Simulation summary

Within r2SCAN, InPd2Cu (#225) is found to have a cell volume per atom of 15.3 Å³/atom.

Ti2NbV2Fe (#12) (-4.5% (100) biaxial strain) was studied in PET-OMat-S (machine-learned potential), where its cell volume per atom equals 14.6 Å³/atom.

RuZnGaAl (#216) was studied in HSE03, where its cell volume per atom equals 14.0 Å³/atom.

Within PBEsol, ScNbAl4 (F-43m) is found to have a cell volume per atom of 16.5 Å³/atom.

YNbO4 (yttrium niobate) (#13) (uniaxial strain ε = -1.2% along [100]) was studied in HISS, where its cell volume per atom equals 12.0 Å³/atom. When unstrained YNbO4 (C2/c) is measured, the volume is 12.22 Å³/atom (diffraction).

Within AM05, HfMg (#129) is found to have a cell volume per atom of 22.0 Å³/atom.

Within vdW-DF3-opt1, LaGe5 (#71) (+2.25% (100) biaxial strain) is found to have a cell volume per atom of 21.2 Å³/atom.

V2Al (#63) (+1% (010) biaxial strain) was studied in r2SCAN+D3(BJ)-ATM, where its cell volume per atom equals 13.8 Å³/atom.

Within PBEsol, Hf2MnAu (#123) is found to have a cell volume per atom of 17.1 Å³/atom.

Within PET-OMat-S+D3(BJ) (machine-learned potential), MgTe (magnesium telluride) (#166) (uniaxial strain ε = -1% along [11-20]) is found to have a cell volume per atom of 31.6 Å³/atom. Experimentally, unstrained MgTe (P63mc) has a volume of 32.42 Å³/atom (diffraction).

Within r2SCAN+rVV10, Sc2RhAu (P4/mmm) is found to have a cell volume per atom of 17.8 Å³/atom.

wurtzite cadmium oxide (#186) was studied in SOGGA, where its cell volume per atom equals 16.2 Å³/atom. Experimentally, CdO (Fm-3m) has a volume of 12.95 Å³/atom (diffraction).

Sc6Ga2N (Fm-3m) (-0.5% biaxial strain in the (001) plane) was studied in PET-OMat-S (machine-learned potential), where its cell volume per atom equals 18.9 Å³/atom.

Within r2SCAN, ScRuSi (P-62m) is found to have a cell volume per atom of 15.3 Å³/atom.

LiCuGa2Se4 (I-4) was studied in r2SCAN, where its cell volume per atom equals 22.4 Å³/atom.

WCo3Si4 (#146) was studied in LDA, where its cell volume per atom equals 11.6 Å³/atom.

ZrSe2 (zirconium diselenide) (#160) was studied in r2SCAN+D3(BJ), where its cell volume per atom equals 25.5 Å³/atom.

La2AsS (#123) was studied in LDA, where its cell volume per atom equals 26.0 Å³/atom.

Al6AsP3Sb2 (#1) was studied in PET-MAD-S 1.6+D3(BJ) (machine-learned potential), where its cell volume per atom equals 23.3 Å³/atom.

Within PET-OMat-S (machine-learned potential), Na2ThAs2 (P-3m1) (+2.4% biaxial strain in the (11-20) plane) is found to have a cell volume per atom of 27.7 Å³/atom.

Within r2SCAN+D3(BJ)-ATM, Zn2GeTe4 (I-42m) is found to have a cell volume per atom of 30.4 Å³/atom.

Within rVV10, In3GaTeSeS2 (#8) is found to have a cell volume per atom of 29.8 Å³/atom.

LaAgF4 (#123) was studied in r2SCAN+D3(BJ)-ATM, where its cell volume per atom equals 15.8 Å³/atom.

Within GAM, ScInAl2N4 (#160) is found to have a cell volume per atom of 10.4 Å³/atom.